First-principles data

tetragonal AgCs$_2$Br$_4$ (I4/mmm, no. 139)
functional: HSE06 hybrid DFT
computed band-gap energy: 0.00 eV

cubic ZrYbF$_6$ (Fm-3m, no. 225)
functional: PBE0
computed band-gap energy: 3.26 eV

GaPO4 (C2221)
functional: DD-r2SCANH with spin-orbit coupling
computed band-gap energy: 9.57 eV
observed: GaPO4 (P3121): band gap = 7.1 eV

trigonal Ga$_3$NaO$_2$F$_6$ (P-3m1, no. 164)
functional: r2SCAN0
computed band-gap energy: 7.64 eV